DFT results

Experiment gives Na2HgO2 (I4/mmm) a volume of 15.49 Å³/atom (diffraction). With MACE-MPA-0 (machine-learned potential), we obtain for Na2HgO2 [#139] an average volume per atom of 16.4 Å³/atom.

With MACE-MPA-0 (machine-learned potential), we obtain for TiAlSi [#6] an average volume per atom of 15.0 Å³/atom.

With GGA-PBE, we obtain for ZrSi2N4 [#6] an average volume per atom of 12.4 Å³/atom.

Calculations on ordered AlP0.75As0.25 [#8] with LDA yield an average volume per atom of 20.6 Å³/atom.

With SevenNet-0+D3(BJ) (machine-learned potential), we obtain for Sr4ZrSn3O12 [#83] an average volume per atom of 13.7 Å³/atom.

Calculations on Y2Sc2InN5 [C2/m] with PET-OMat-S+D3(BJ) (machine-learned potential) yield an average volume per atom of 12.8 Å³/atom.

Calculations on Ir3TeSe5 [#8] with r²SCAN yield an average volume per atom of 20.5 Å³/atom.

Calculations on wurtzite Si0.5Ge0.5 with GGA-PBE yield an average volume per atom of 22.1 Å³/atom.

With MACE-MPA-0+D3(BJ) (machine-learned potential), we obtain for NaLi2H3 [#164] an average volume per atom of 9.3 Å³/atom.

With LDA, we obtain for Co3Ni3Sn4Te2S2 [#8] an average volume per atom of 16.5 Å³/atom.

With GGA-PBEsol, we obtain for Pt9Ga2Sn [#164] an average volume per atom of 15.2 Å³/atom.

Calculations on Al2In2Sb3N [#35] with GGA-PBE yield an average volume per atom of 26.5 Å³/atom.

Measurements on La5Sn3I (P63/mcm) find a volume of 31.45 Å³/atom (diffraction). Calculations on La5Sn3I [P63/mcm] with r²SCAN yield an average volume per atom of 33.0 Å³/atom.

Experiment gives NbN (P63/mmc) a volume of 10.55 Å³/atom (diffraction). With GGA-PBE, we obtain for δ′-niobium(III) nitride [#194] an average volume per atom of 10.7 Å³/atom.

When Sb2Te3 (R-3m) is measured, the volume is 31.97 Å³/atom (302 K, diffraction). With PBE+D3(BJ), we obtain for Sb2Te3 [R-3m] an average volume per atom of 31.4 Å³/atom.

Calculations on ordered CdS0.5Se0.5 [#156] with GGA-PBE yield an average volume per atom of 27.7 Å³/atom.

As measured, TiOs (Pm-3m) has a volume of 14.47 Å³/atom (diffraction). With PET-OMAD-S (machine-learned potential), we obtain for B2 TiOs an average volume per atom of 14.3 Å³/atom.

With GGA-PBEsol, we obtain for chalcopyrite zinc tin diphosphide an average volume per atom of 22.3 Å³/atom.

Calculations on ordered Ba0.75Sr0.25S [#221] with PBE+D3 (remark: doubtful) yield an average volume per atom of 30.7 Å³/atom.

Calculations on NbMo2ReS8 [#25] with rev-vdW-DF2 yield an average volume per atom of 17.8 Å³/atom.

Calculations on AlB2N3 [I-4m2] with r²SCAN yield an average volume per atom of 7.3 Å³/atom.

Calculations on ordered Sn0.6Ge0.4 [#127] with GGA-PBE yield an average volume per atom of 24.5 Å³/atom.

With PET-MAD-S 1.6+D3(BJ) (machine-learned potential), we obtain for ordered Al0.25Ga0.75P0.5As0.5 [#8] an average volume per atom of 21.2 Å³/atom.

Calculations on Ga4Sc3AlO12 [#1] with MACE-MPA-0 (machine-learned potential) yield an average volume per atom of 11.7 Å³/atom.